DFT results

Calculations on CaRuO4F [C2/m] with HISS yield a total magnetic moment per atom of 0.14 μB/atom.
Calculations on KNa2Sb [Fm-3m] (-1.6% biaxial strain in the (001) plane) with GW (G₀W₀@PBE) yield a computed VBM–CBM gap of 1.66 eV. As measured, unstrained KNa2Sb (Fm-3m) has a band gap of 1.0 eV.
Calculations on Li2MgCdBiSb [Pmm2] with DFT-HSE06 yield a computed VBM–CBM gap of 0.93 eV.
With evGW@r2SCAN, we obtain for ordered As2Se1.5Te1.5 [Cm] (-1% (100) biaxial strain) a computed smallest direct gap of 0.807 eV.
Calculations on AgCu3Ga2 [P3m1] with r2SCAN-L yield an average DOS within approximately ±0.2 eV of the Fermi level of 0.306 states/eV per atom.
Calculations on MgZn7SSe7 [P3m1] with DFT-r2SCAN (remark: without LO-TO splitting) yield a highest-frequency Γ mode without LO–TO splitting of 340 cm-1.
Calculations on wurtzite BeS [P6_3mc] with HSE03 yield a computed smallest direct gap of 6.022 eV.
With SCAN+rVV10, we obtain for AlB2-type ZrB2 (under uniaxial strain of -1.6% in the [1-100] direction) an average DOS within approximately ±0.2 eV of the Fermi level of 0.095 states/eV per atom, a strain energy of 4.613 meV/atom and a stress along the uniaxial loading direction (positive for tension) of -9.213 GPa.
With DFT-PBEsol, we obtain for BeHgMgTe3 [Imm2] an average electron effective mass of 0.11 m_e.
Calculations on Sr2SiF8 [C2/m] (under uniaxial strain of +1% in the [001] direction) with r2SCAN+D4 yield a cell volume per atom of 14.1 Å³ per atom.
With DFT-r2SCAN, we obtain for hcp Co [P63/mmc] an average DOS within approximately ±0.2 eV of the Fermi level of 0.775 states/eV per atom, a spin polarization around the Fermi energy of -68.03 % and a maximum site-projected spin moment of 1.818 μ_B. Experimentally, Co (P63/mmc) has an ordered moment of 1.71 μB (powder, for Co).
Calculations on Ta2InC [P6_3/mmc] with DFT-HSE06 yield an average DOS within approximately ±0.2 eV of the Fermi level of 0.328 states/eV per atom.